| crystal | symmetry | case | lab value | theory | remark | result |
|---|---|---|---|---|---|---|
| Al4TeSeS2 | P3m1 | +2% uniaxial strain along [11-20] | - | PBE+D3(BJ) | - | theoretical smallest direct gap 0.947 eV |
| Mo$_{2}$SSe$_{2}$Te | P3m1 | -0.8% biaxial strain in the (0001) plane | - | PBE+D3(BJ) | - | strain normal to the (0001) plane 0.328 % |
| TaW3O8 | Pmmm | - | - | DFT (PBE) | - | formation energy -2.0 eV/atom |
| LiBiNF | P3m1 | - | - | rev-vdW-DF2 | - | density 6.305 g/cm³; mean distance to the nearest neighbour 2.085 Å; lattice constant a 3.383 Å; lattice constant c 6.613 Å; mean distance from the Li site to its first shell of neighbours 2.003 Å |
| Hf$_{4}$Cr$_{3}$N$_{7}$ | C2/m | - | - | AM05 | doubtful: it includes the strain energy of another functional's geometry | formation energy -1.2 eV/atom |
| CaFCl | P6$_{3}$/mmc | +1% biaxial strain in the (11-20) plane | unstrained CaFCl (P4/nmm): volume = 17.23 Å³/atom (diffraction) | PET-OMAD-S (machine-learned potential) | - | volume 18 Å³/atom |
| AgCu$_{5}$I$_{6}$ | Pm | - | - | DFT (PBE) | - | lattice constant a 7.560 Å; lattice constant b 4.343 Å; lattice constant c 10.72 Å; density 5.601 g/cm³; mean distance to the nearest neighbour 2.650 Å; β of the conventional cell 90.20 ° |
| 6R-plumbous iodide | - | - | PbI2 (P-3m1): band gap = 2.3 eV | GW (G₀W₀@PBE) | - | theoretical band gap 3.0 eV |
| Sr$_{2}$SbVO$_{6}$ | P4/mmm | - | - | DFT (PBEsol) | - | lattice constant a 3.954 Å; lattice constant c 8.035 Å; density 5.867 g/cm³; mean distance to the nearest neighbour 2.121 Å |
| In$_{3}$AsSb$_{2}$ | P3m1 | - | - | DFT (PBE) | doubtful | density of states within about 0.2 eV of the Fermi level 0.035 states/eV per atom |
| TaWCr$_{2}$P$_{4}$ | Amm2 | - | - | PET-OMat-S (machine-learned potential) | - | shear modulus (Hill average) 111.8 GPa; Young's modulus (Hill average) 282.3 GPa; Poisson's ratio (Hill average) 0.262; longitudinal speed of sound in a polycrystal 6.243 km/s; transverse speed of sound in a polycrystal 3.543 km/s; elastic Debye temperature 488.8 K |
| HfZr2TaN4 | P4mm | - | - | MACE-MPA-0 (machine-learned potential) | without LO-TO splitting | highest zone-center phonon frequency 522 cm-1 |
| Au$_{2}$AgSn | C2/m | at 0.5 GPa | - | DFT (PBEsol) | - | volume 19 Å³/atom |
| C15 ScAl2 | Fd-3m | - | - | SCAN | - | volume 18 Å³/atom |
| Ti$_{3}$CoPd$_{2}$Ge$_{3}$ | Amm2 | +2.25% shear strain between [010] and [001] | - | DFT (PBE) | - | density of states within about 0.2 eV of the Fermi level 0.779 states/eV per atom; energy relative to the unstrained cell 1.698 meV/atom; shear stress 1.590 GPa |
| BiCoO2F2 | C2/c | - | - | PBE+U | - | largest spin moment on one atom 3.100 μB |
| K$_{2}$NbBiO$_{6}$ | Fm$\bar{3}$m | - | - | MACE-MPA-0 (machine-learned potential) | - | lowest optical phonon at the zone centre (negative if imaginary) 86.14 cm⁻¹ |
| CaCN2 | R-3m | +2.4% uniaxial strain along [11-20], other dimensions held | - | PET-OMat-S (machine-learned potential) | - | energy relative to the unstrained cell 2.462 meV/atom; uniaxial stress, positive in tension 2.178 GPa |
| CoAuSn$_{8}$ | C222 | - | - | DFT (PBE) | - | density of states within about 0.2 eV of the Fermi level 0.413 states/eV per atom; shear modulus (Hill average) 26.96 GPa; Young's modulus (Hill average) 69.55 GPa |
| AuGaTe$_{2}$ | I4/mcm | - | - | rSCAN | - | density of states within about 0.4 eV of the Fermi level 0.463 states/eV per atom |
| TlCuSnN$_{2}$ | P$\bar{4}$m2 | - | - | PET-OMat-S (machine-learned potential) | without LO-TO splitting | highest zone-center phonon frequency 464 cm-1 |
| SnPtSe$_{4}$ | - | free-standing 2D crystal | - | DFT (PBEsol) | - | theoretical smallest direct gap 1.271 eV |
| LaH$_{3}$O$_{3}$ | P6$_{3}$ | - | LaH3O3 (P63/m): refractive index = 1.76 (at 589 nm) | DFT (PBEsol) | - | lowest optical phonon at the zone centre (negative if imaginary) 110.1 cm⁻¹; mean electronic relative permittivity 3.536; long-wavelength refractive index (mean over directions) 1.880; birefringence (extraordinary less ordinary index) 0.064 |
| FeCoCuPb | F$\bar{4}$3m | - | - | EAM (force field) | - | volume 16 Å³/atom |
| TaVSe$_{5}$ | Pm | at 9 GPa | - | DFT-LDA | - | density 8.156 g/cm³; mean distance to the nearest neighbour 2.400 Å; mean distance from the Se site to its first shell of neighbours 2.482 Å |
| Ca2Cd3Si | R-3m | - | - | PET-OMAD-S (machine-learned potential) | - | formation energy -0.3 eV/atom |
| Zr$_{2}$NiCo$_{3}$ | R$\bar{3}$m | - | - | EAM (force field) | - | elastic constant C44 58.80 GPa; Poisson's ratio (Hill average) 0.322; longitudinal speed of sound in a polycrystal 5.407 km/s; transverse speed of sound in a polycrystal 2.768 km/s; elastic Debye temperature 385.1 K |
| MoSe2 | - | sheet, +1% biaxial strain in its plane | - | GFN1-xTB (tight binding) | - | theoretical band gap 1.2 eV |
| H4FePtO4 | P2/m | on the lattice of H4FeNiO4 | - | rVV10 | - | spin polarisation near the Fermi level -24.96 %; largest spin moment on one atom 3.365 μB |
| NiAg$_{3}$ | P4/mmm | -1.5% uniaxial strain along [110] | - | EAM (force field) | - | energy relative to the unstrained cell 0.667 meV/atom; uniaxial stress, positive in tension -0.878 GPa |
| PtSn4 | Ccce | +1.5% biaxial strain in the (001) plane | unstrained PtSn4 (Ccce): volume = 23.39 Å³/atom (diffraction) | PET-OMat-S (machine-learned potential) | - | volume 25 Å³/atom |
| ordered W$_{0.5}$Mo$_{0.5}$ | Cmmm | +0.5% uniaxial strain along [001] | - | DFT (PBEsol) | - | volume 16 Å³/atom |